Calculated properties

GW (G0W0 from r2SCAN) run on orthorhombic Ni3V2O8 (No. 64), Pt replacing Ni (site 2 of 2), 1 out of 6 (remark: doubtful) finished: theoretical largest Eg near the Fermi energy = 1.585 eV [experiment: undoped Ni3V2O8 (Kagome staircase, commensurate antiferromagnetic state, Cmce): band gap 2.35 eV (single crystal, 1.6 K, optical absorption)]
HSE06 run on orthorhombic Fr2TeS2 (No. 36), (110)-oriented surface, 12.8 Å thick finished: E_surf = 0.13 J/m2
HSE06 run on orthorhombic Ba6Mg2In (No. 69) finished: D(E) averaged from about 0.2 eV below to about 0.2 eV above EF = 0.793 states/eV per atom
HSE06 run on rhombohedral Sr2In3GaO8 (No. 166) finished: theoretical band gap = 3.28 eV
mBJ run on BaMgSiS4 (P21/m), Sb substituting for Mg, 1 in 4 finished: theoretical largest Eg near the Fermi energy = 1.606 eV, theoretical energy gap between occupied and unoccupied states = 1.188 eV
DSH run on gamma-Na2MoO4 finished: theoretical largest Eg near the Fermi energy = 8.145 eV, theoretical energy gap between occupied and unoccupied states = 8.145 eV [experiment: Na2MoO4 (Fd-3m): optical gap 4.57 eV (absorption edge from [F(R)hv]^2 plot, UV-Vis diffuse reflectance)]
PBEsol run on trigonal Ba2Mg6Ge3 (No. 157) finished: D(E) averaged from about 0.4 eV below to about 0.4 eV above EF = 0.394 states/eV per atom
HSE06 run on monoclinic ScIn2Ga2N5 (No. 8), neutral native In interstitial, 30 atoms/cell finished: theoretical largest Eg near the Fermi energy = 0.914 eV, theoretical energy gap between occupied and unoccupied states = 0.000 eV